| crystal | symmetry | system | theory | remark | atomic volume [Å^3/atom] | measured |
|---|---|---|---|---|---|---|
| HfZrS<sub>4</sub> (hafnium zirconium sulfide) | I-4m2 | - | MACE-MPA-0 (machine-learned potential) | - | 24 | - |
| MgBi<sub>2</sub>TiO<sub>6</sub> (magnesium bismuth titanium oxide) | R-3 | +3% biaxial strain in the (0001) plane | SevenNet-0+D3(BJ) (machine-learned potential) | - | 13 | - |
| HfMoN2 | P-6m2 | - | MACE-MPA-0 (machine-learned potential) | - | 11 | - |
| LaNdH6 | R-3m | - | PBE | - | 10 | - |
| Na<sub>5</sub>Cl<sub>3</sub>I<sub>2</sub> | C2/m | +0.5% biaxial strain in the (001) plane | PET-OMAD-S (machine-learned potential) | - | 27 | - |
| Zn2SSe | P3m1 | - | Stillinger-Weber (force field) | - | 21 | - |
| WMo<sub>2</sub>Se<sub>6</sub> (tungsten molybdenum selenide) | P3m1 | - | GFN1-xTB (tight binding) | doubtful: it relaxed to a cell whose proportions differ from the given one's by over 8% | 19 | - |
| HfTi3Si4 | Pmn21 | -1% biaxial strain in the (001) plane | PET-MAD-S 1.6 (machine-learned potential) | - | 15 | - |
| Pb<sub>2</sub>ZrTaO<sub>6</sub> (lead zirconium tantalum oxide) | P4/mmm | at 12 GPa | optB88-vdW | - | 13 | - |
| Zr<sub>3</sub>O (zirconium oxide) | R32 | - | PBEsol | - | 18 | Zr3O (R-3c): volume = 17.83 Å³/atom (diffraction) |
| ZrHfSiN | R3m | - | PBEsol | - | 15 | - |
| Ba3Al2HfO8 | Cm | - | SevenNet-0 (machine-learned potential) | - | 14 | - |